compound; symmetry; system; functional; remark; result; experiment
alpha-HgS; -; -; GW (G₀W₀@HSE06); -; calculated E_g (direct) 2.673 eV; band gap = 2.0 eV (red form)
Sr4As2BrI; R-3m; -; HSE06; -; calculated E_g (direct) 2.221 eV; -
VTi2SiC4; P3m1; -1.5% [11-20] uniaxial strain, lateral dimensions fixed; HSE12s; -; calculated energy band gap 0.00 eV; -
CsRbHgGeSe4; I222; -; HSE12; -; calculated energy band gap 2.90 eV; -
ZrAlSe; P4/nmm; on the lattice of ZrGaSe; LDA; -; average DOS within approximately ±0.2 eV of the Fermi level 0.496 states/eV per atom; -
Pb3CdSSe3; Cm; -; HSE06; -; formation energy per atom -0.59 eV atom⁻¹; -
cristobalite-type GeO2; P4_12_12; -1.5% (100) biaxial strain; HSE06+BSE; -; "ground-state direct-exciton binding energy 0.869 eV; index of refraction n at a wavelength of 589 nm accounting for electron-hole attraction 1.798"; unstrained GeO2 (phase not stated): refractive index = 2.016 (at 589 nm, cation coordination 6, mean if anisotropic)
KHgF; P4/nmm; -; PET-MAD-S 1.6 (machine-learned potential); -; formation energy per atom -1.88 eV atom⁻¹; -
Mg2Zn2S3Se; P3m1; +2% [11-20] uniaxial strain; PET-OMat-S (machine-learned potential); -; "strain energy E_s 1.754 meV atom⁻¹; σ (uniaxial, tension positive) 1.224 GPa"; -
LiAlSnPbO6; R3; -; r²SCAN; -; formation energy per atom -2.01 eV atom⁻¹; -
NbRu3; P63/mmc; -; PBEsol; without LO-TO splitting; ω_max(Γ) 226 cm⁻¹; -
Sn4SSeTe2; R3m; -; HSE03; -; atomic volume 29.2 Å3/atom; -
In2AlGaPAs3; Cm; -; PBEsol; -; formation energy per atom -0.28 eV atom⁻¹; -
Rb2NaInCl6; Fm-3m; -; evGW0@r²SCAN; -; calculated energy band gap 6.52 eV; -
SrLi2GeS2Se2; C2; (001)-plane biaxial strain: +2%, cell clamped out of plane; r²SCAN; without LO-TO splitting; ω_max(Γ) 375 cm⁻¹; -
BaAg2SiSe4; I-42m; -; r²SCAN; -; atomic volume 26.3 Å3/atom; -
Ni2CuSi; I4/mmm; -; HSE06; -; calculated energy band gap 0.00 eV; -
Mo2Si3C5; R3m; +2% (0001) biaxial strain; HSE06; -; atomic volume 11.5 Å3/atom; -
Nb; Fddd; (010)-plane biaxial strain: +1.5%, cell clamped out of plane; MGGAC; -; "average DOS within approximately ±0.2 eV of the Fermi level 1.078 states/eV per atom; mean Fermi speed 5.585 10⁵ m/s"; -
AlW2Mo5; I4/mmm; -; LDA; -; calculated energy band gap 0.00 eV; -
Nb4N5; I4/m; -; PET-MAD-S 1.6 (machine-learned potential); -; atomic volume 11.2 Å3/atom; volume = 11.28 Å³/atom (diffraction)
Li2PtO3; C2/m; +1.5% [100] uniaxial strain; r²SCAN; -; "distance from platinum to the furthest atom in its first coordination sphere 2.036 Å; mean transverse strain ε_trans -0.436 %"; -
Ag2Ga2S3Te; C2; -; revPBE0; -; lowest zone-centre optic mode frequency (negative when imaginary) 34.84 cm⁻¹; -
YPb2; P2_1/m; -; r²SCAN; doubtful; average DOS within approximately ±0.4 eV of the Fermi level 0.518 states/eV per atom; -
LaZn2Al2; P4/mmm; at the lattice parameters of SrZn2Al2; MACE-MPA-0 (machine-learned potential); -; lowest zone-centre optic mode frequency (negative when imaginary) 97.32 cm⁻¹; -
Nb2Mn3Si; R-3m; -; PBEsol; -; magnetic moment 0.45 μ_B/atom; -
MgZn4S3Te2; Imm2; -; r²SCAN; -; distance from tellurium to the furthest atom in its first coordination sphere 2.730 Å; -
CaSb2S3O; Cm; -; PBEsol; -; "lowest zone-centre optic mode frequency (negative when imaginary) -78.79 cm⁻¹; mean clamped-ion dielectric constant 7.473; orientationally averaged refractive index in the long-wavelength limit 2.734"; -
Ca2Rh3Cu2B4; Fmmm; -; PBEsol; -; elastic Debye temperature θ_D 445.2 K; -
Cr2MoVN4; P3m1; -; TM; -; average DOS within approximately ±0.2 eV of the Fermi level 0.535 states/eV per atom; -
Li4HF3; Pm-3m; -; PBEsol; -; "harmonic average of the effective mass of holes over crystal directions 1.945 mₑ; Voigt–Reuss–Hill shear modulus 48.52 GPa; isotropic Young's modulus in the Voigt–Reuss–Hill (VRH) scheme 115.3 GPa; elastic stiffness constant C11 111.6 GPa; elastic stiffness constant C12 36.68 GPa"; -
CaRhZn5; P4/mmm; -; PBEsol; -; atomic volume 17.7 Å3/atom; -